Computed values

Formula	Space group	Case	Functional	Remark	Mean atomic volume [A^3/atom]	experiment
hcp Nb	P63/mmc	-	MACE-MPA-0 (machine-learned potential)	-	19	Nb (Im-3m): volume = 18.56 Å³/atom (diffraction)
NiFeB2	P21/c, #14	2 + 2 superlattice	PBEsol	-	8	-
Ga2SbAs	P-4m2, #115	2 + 2 superlattice	PBEsol	-	26	-
Ta2AsP	Imm2, #44	-	RPBE	-	17	-
VHfO4	I-4m2, #119	-	PBEsol	-	12	-
Al2PAs	R3m	-	GFN1-xTB (tight binding)	-	21	-
Pb2TlKI6	C2/m, #12	2 + 2 superlattice	r2SCAN	-	43	-
TiHfC2	P4/mmm, #123	-	PBE	-	12	-
hexagonal InGaO3	-	-	PBEsol	-	12	volume = 11.42 Å³/atom (diffraction)
W6ReMo	P2/m	2 + 2 superlattice	PET-OMAD-S (machine-learned potential)	-	16	-
GaAlIn2As4	Pm, #6	2 + 2 superlattice	r2SCAN	-	25	-
BaSrZr2O6	P4/mmm	-	MACE-MPA-0+D3(BJ) (machine-learned potential)	-	15	-
GaAlNb6	P-4m2, #115	2 + 2 superlattice	PET-MAD-S 1.6 (machine-learned potential)	-	17	-
Cd2MnNiS4	P3m1	2 + 2 superlattice	LDA	-	20	-
VCrMo2N4	P-3m1	1 + 1 superlattice	PBEsol	doubtful	9	-
Pb2Sn2S2TeSe	Pm	3 + 3 superlattice	PBEsol	-	27	-